β-Si3N4 (space group P63/m), +2.4% uniaxial strain along [1-100] | GFN1-xTB (tight binding) | calculated energy gap: 4.68 eV [lab value: unstrained Si3N4 (amorphous): band gap 5.0 eV (298 K)]
Al<sub>3</sub>Ga<sub>3</sub>As<sub>2</sub>Sb<sub>4</sub> (space group No. 8) | PW91 (remark: doubtful: it includes the strain energy of another functional's geometry) | E<sub>f</sub>: -0.24 eV per atom
ordered Si<sub>0.5</sub>Ge<sub>0.2</sub>Sn<sub>0.3</sub> (space group No. 160), at 6 gigapascals | PET-OMat-S (machine-learned potential) | volume: 23.1 Å3/atom
ZnAg<sub>2</sub>GeS<sub>4</sub> (space group No. 82), +1.5% isotropic strain within the (001) plane | LDA | unit-cell edge length a: 5.644 Å | unit-cell parameter c: 10.19 Å | calculated density: 4.932 g/cc | nearest-neighbor distance averaged over all atoms: 2.305 Å | shortest Ag–neighbor distance in the first coordination shell: 2.463 Å | maximum distance from Ag to its first-shell neighbors: 2.493 Å [lab value: unstrained ZnAg2GeS4 (tetragonal): density 4.6799 g/cm³ (calculated from X-ray cell)]
Mo<sub>4</sub>S<sub>3</sub>Se<sub>4</sub>Te (space group No. 8), +1.6% [010] uniaxial strain, lateral dimensions fixed | r²SCAN+D3(BJ) | calculated energy gap: 0.54 eV
AlGa<sub>2</sub>ScO<sub>6</sub> (space group No. 187) | r²SCAN+rVV10 | volume: 10.5 Å3/atom
Sr<sub>2</sub>OCl<sub>2</sub> (space group No. 65) | SevenNet-0 (machine-learned potential) | lowest zone-center optical phonon frequency (negative if imaginary): -55.10 cm^-1
AlYN<sub>2</sub> (space group No. 156), -2.4% isotropic strain within the (0001) plane | HSE06 | calculated minimum direct band gap: 3.609 eV
SnSSe (space group No. 160), uniaxial strain ε = -1.6% along [1-100] | PBEsol | volume: 24.6 Å3/atom
B2 RuNb (space group No. 221) | PET-MAD-S 1.6 (machine-learned potential) | E<sub>f</sub>: -0.25 eV per atom
Ti2SiGe (space group C2/m) | PBEsol | DOS within ~0.2 eV of E<sub>F</sub>: 0.591 states/eV per atom | ⟨v<sub>F</sub>⟩: 3.703 10⁵ m/s
ZnSiO<sub>3</sub> (zinc metasilicate) (space group No. 155), uniaxial strain ε = -2% along [0001] | MACE-MPA-0 (machine-learned potential) | total energy per atom referenced to zero strain: 4.231 meV atom⁻¹ | uniaxial stress (tension positive): -7.391 GPa
VTa<sub>2</sub>FeO<sub>8</sub> (space group No. 44) | r2SCAN | largest local magnetic moment (spin contribution): 4.110 μB
Ga<sub>2</sub>CdAs<sub>2</sub> (space group No. 65), at 2 gigapascals | r²SCAN+D3(BJ) | unit-cell edge length a: 3.747 Å | cell length b: 19.30 Å | unit-cell parameter c: 2.708 Å | calculated density: 6.809 g/cc | nearest-neighbor distance averaged over all atoms: 2.600 Å | shortest Ga–neighbor distance in the first coordination shell: 2.573 Å
Cu2AuSb (space group F-43m) | MACE-MPA-0 (machine-learned potential) | lowest zone-center optical phonon frequency (negative if imaginary): 57.28 cm^-1
AlYSe<sub>3</sub> (space group No. 167) | PBEsol | lowest zone-center optical phonon frequency (negative if imaginary): -96.70 cm^-1
NbHf3O8 (space group P2/m) | r2SCAN | volume: 12.3 Å3/atom
ordered W<sub>0.25</sub>Mo<sub>0.75</sub>Se<sub>2</sub> (space group No. 25), +0.75% isotropic strain within the (010) plane | GFN1-xTB (tight binding) (remark: doubtful: it relaxed to a cell whose proportions differ from the given one's by over 8%) | electron band mass: 1.03 mₑ
Li<sub>4</sub>GeCO<sub>6</sub> (space group No. 5) | PBEsol | E<sub>f</sub>: -1.91 eV per atom
ordered W<sub>0.75</sub>Mo<sub>0.25</sub>O<sub>3</sub> (space group No. 123) | PBE | volume: 13.9 Å3/atom
SmCuGa3 (space group I-4m2) | MACE-MPA-0 (machine-learned potential) | volume: 18.4 Å3/atom [lab value: SmCuGa3 (I4mm): volume 18.13 Å³/atom (293 K, diffraction)]
Al<sub>3</sub>P<sub>2</sub>As (space group No. 156), +2.4% equibiaxial strain in (0001), other strain components zero | LDA | electron band mass: 0.33 mₑ
ordered Mg<sub>0.5</sub>Zn<sub>0.5</sub>O (space group No. 115) | GW (G0W0@PBE) | calculated minimum direct band gap: 3.594 eV [lab value: Mg0.5Zn0.5O (alloy, P63mc): band gap 4.5 eV (film)]
SnSi4C5 (space group Cm) | PET-MAD-S 1.6 (machine-learned potential) (remark: without LO-TO splitting) | highest phonon wavenumber at q = 0 (without LO–TO splitting): 857 cm^-1